First-principles data

| Compound | Symmetry | Case | Functional | Remark | Result | observed |
|---|---|---|---|---|---|---|
| BaGa2O4 | Pnma | - | SevenNet-0 (machine-learned potential) | - | lowest optical phonon frequency at Γ (imaginary shown as negative) 40.27 cm^-1 | - |
| Zr5O8 | R-3m | - | vdW-DF3-opt2 | - | mean density of states in a window of roughly ±0.4 eV centred on EF 0.236 states/eV per atom | - |
| CaGa2Se2Te2 | Cccm | - | HISS | - | volume per atom 28.7 Å³ per atom | - |
| MgPb3S4 | C2/m | +2% biaxial strain in the (001) plane, other dimensions held | AK13 | - | calculated lowest direct bandgap 2.537 eV | - |
| GaAl3BP5 | R3m | +0.5% biaxial strain in the (10-10) plane | DFT (PBEsol) | - | volume per atom 18.8 Å³ per atom | - |
| ordered Mg0.25Cd0.75Se0.25Te0.75 | P3m1 | - | r2SCAN meta-GGA | - | elastic constant C13 28.83 GPa; elastic constant C33 70.10 GPa; elastic constant C44 11.65 GPa; Hill-averaged Poisson ratio 0.352; polycrystalline P-wave velocity 3.421 km s⁻¹; aggregate shear-wave velocity VS 1.634 km s⁻¹ | - |
| ordered Cs0.25Rb0.25Li0.5Br | Imm2 | - | vdW-DF-C09 | doubtful | hole effective mass (harmonic mean over directions) 1.039 m₀ | - |
| Cd2WMoN4 | P-6m2 | - | AM05 | - | ΔHf -0.37 eV/atom | - |
| Cd2As3I | C2/c | -1% biaxial strain in the (010) plane | PET-OMAD-S+D3(BJ) (machine-learned potential) | - | volume per atom 24.6 Å³ per atom | unstrained Cd2As3I (C2/c): volume 26.35 Å³/atom (diffraction) |
| AlCo3Ag | R3m | - | DFT (PBEsol) | - | net magnetic moment μ 0.77 μB/atom | - |
| HfIr5Al4 | P4/mmm | +2.25% uniaxial deformation along [001], cell otherwise fixed | HSE06 hybrid DFT | - | calculated bandgap 0.00 eV | - |
| NbSeS | P3m1 | - | DFT-LDA | doubtful: it includes the strain energy of another functional's geometry | ΔHf -1.08 eV/atom | - |
| RbCuAg2Se2 | C2/m | - | evGW0@r2SCAN | - | calculated lowest direct bandgap 2.987 eV | - |
| SmCoGe | P4/nmm | - | PET-OMat-S (machine-learned potential) | - | G_Hill 35.02 GPa; modulus of elasticity (Hill average) 90.07 GPa; elastic constant C11 130.9 GPa; elastic constant C12 17.11 GPa; elastic constant C13 60.66 GPa; elastic constant C33 92.28 GPa | - |
| W2Ni2AgAu | Imma | - | MACE-MPA-0 (machine-learned potential) | - | G_Hill 39.79 GPa; modulus of elasticity (Hill average) 111.0 GPa; Hill-averaged Poisson ratio 0.396; polycrystalline P-wave velocity 3.976 km s⁻¹; aggregate shear-wave velocity VS 1.653 km s⁻¹; ΘD (elastic) 225.7 K | - |
| SrCoSn2Ge | I4mm | - | PET-OMat-S (machine-learned potential) | - | volume per atom 23.0 Å³ per atom | - |
| AlB2N2P | P3m1 | - | r2SCAN meta-GGA | - | volume per atom 9.4 Å³ per atom | - |
| RuCoPbO6 | P312 | [0001] axis strained uniaxially by -0.75% | r2SCAN meta-GGA | - | a-axis lattice constant 5.049 angstrom; length of lattice vector c 4.862 angstrom; theoretical density 7.165 g/cm^3; avg. NN distance rNN 1.926 angstrom; distance from ruthenium to the closest atom in its first coordination shell 1.911 angstrom; distance from Ru to its farthest first-shell neighbor 1.911 angstrom | - |
| rhombohedral Ba2BiSbO6 | - | biaxially strained by +1% in the (0001) plane, cell otherwise fixed | HSE06 hybrid DFT | - | calculated bandgap 2.88 eV | - |
| VWS3Se | R3m | on the lattice of NbWS3Se | vdW-DF2 | - | net magnetic moment μ 0.15 μB/atom | - |
| Be4RuGe | F-43m | - | DFT (PBEsol) | - | bulk modulus B0 171 GPa | - |
| In2Te3 | P3m1 | - | r2SCAN+rVV10 | - | volume per atom 36.7 Å³ per atom | In2Te3 (F-43m): volume 35.18 Å³/atom (diffraction) |
| CoNi3Si4 | Pmc21 | -3% biaxial strain in the (001) plane | r2SCAN meta-GGA | - | mean density of states in a window of roughly ±0.4 eV centred on EF 0.263 states/eV per atom; strain energy 19.06 meV atom⁻¹; mean in-plane stress (negative in compression) -9.216 GPa | - |
| Rb2CaF2I2 | I4/mmm | - | AK13 | - | relative permittivity εr (electronic contribution, averaged over directions) 2.566; directionally averaged long-wavelength refractive index 1.602; optical anisotropy Δn (ne − no) 0.031 | - |